Simulation summary

We ran r2SCAN on Cu2GaAl2 (Pmmn) and found that its volume is 15 Å³/atom. We ran r2SCAN on orthorhombic Sm2ThS5 (Pnma) and found that its volume is 23 Å³/atom. When orthorhombic Ba3In11 (Immm) is calculated with r2SCAN, the volume is 30 Å³/atom. When hexagonal Sc6CoIn2 (P-62m) is calculated with r2SCAN, the volume is 22 Å³/atom. We ran r²SCAN+rVV10 on monoclinic Ba6PdAs2N (P21/c) and found that its volume is 34 Å³/atom. When trigonal KPdIrO6 (P312) is calculated with r2SCAN, the volume is 15 Å³/atom. When monoclinic RuSbAs (P2/m) is calculated with r2SCAN, the volume is 19 Å³/atom. We ran r²SCAN+rVV10 on cubic Cs2LiNpBr6 (Fm-3m) and found that its volume is 34 Å³/atom. When monoclinic TaCoSi (P21/m) is calculated with r2SCAN, the volume is 13 Å³/atom. When triclinic AgCu6VMo5O24 (P1) is calculated with r²SCAN+U, the volume is 14 Å³/atom. We ran r2SCAN on rhombohedral V2PtN (R-3m) and found that its volume is 12 Å³/atom. We ran r2SCAN on hexagonal ScInAl (P-6m2) and found that its volume is 20 Å³/atom. When tetragonal CuMnFeS4 (P4122) is calculated with r2SCAN, the volume is 17 Å³/atom. When Ca2ScPuN4 (P2/m) is calculated with r2SCAN, the volume is 14 Å³/atom. When hexagonal SrIrGa2 (P63/mmc) is calculated with r2SCAN, the volume is 22 Å³/atom. We ran r2SCAN on orthorhombic IrInSn2 (Cmcm) and found that its volume is 22 Å³/atom. When tetragonal Y5CuZn4 (P4/mmm) is calculated with r2SCAN, the volume is 22 Å³/atom. When monoclinic Ca2MgSnCl8 (P2/m) is calculated with r²SCAN+rVV10, the volume is 26 Å³/atom. We ran r2SCAN on CeAcSbO2 (I4mm) and found that its volume is 23 Å³/atom. We ran r²SCAN+U on KUCl6 (C2) and found that its volume is 36 Å³/atom. We ran r2SCAN on cubic V2CrMn (F-43m) and found that its volume is 13 Å³/atom. We ran r2SCAN on CrMnFe (P-3m1) and found that its volume is 13 Å³/atom. We ran r²SCAN+rVV10 on triclinic C4H12O14P2Zn (P-1) and found that its volume is 9 Å³/atom. Measurements on it find a volume of 9.63 Å³/atom (300 K, diffraction). When tetragonal SrMgGa2Al (I-4m2) is calculated with r2SCAN, the volume is 22 Å³/atom.